compound; symmetry; case; functional; remark; V/N [Å^3/atom]; observed
CdSc₂O₄; Fd-3m, cubic; 4 GPa; CHGNet 0.3.0 (machine-learned potential); -; 13.0; -
MgRuCuZn; Pmmm, orthorhombic; -; DFT-LDA; -; 13.2; -
BaMgZnGa2; I-4m2; -; DFT (r2SCAN); -; 23.7; -
Ni₇Cu₂; C2/m, monoclinic; -; hybrid DFT (HSE06); doubtful: the cell isn't fully relaxed; 11.8; -
FePd₃Pt₅; Imm2, orthorhombic; spin-unpolarized; hybrid DFT (HSE06); -; 14.7; -
Na₂SiMoN₄; I-4, tetragonal; -; DFT (r2SCAN); -; 13.5; -
Hf2PdC; Cmcm; -; DFT (r2SCAN); -; 15.5; -
Hf₂ZrSe₄Te₂; P-3m1, trigonal; (0001) in-plane biaxial strain of +0.5%; r2SCAN+D3(BJ); -; 27.3; -
BiSb₃S₃Te₃; Imm2, orthorhombic; 6 GPa; DFT (PBEsol); -; 24.4; -
NaCl-type indium monotelluride; -; -; MACE-MPA-0 (machine-learned potential); -; 31.2; volume = 29.22 Å³/atom (diffraction)
CoAlGe; Imma, orthorhombic; -; DFT (PBEsol); -; 14.4; -
NiPtTe₁₀; C2/m, monoclinic; (001) in-plane biaxial strain of +1%; SevenNet-l3i5 (machine-learned potential); -; 30.1; -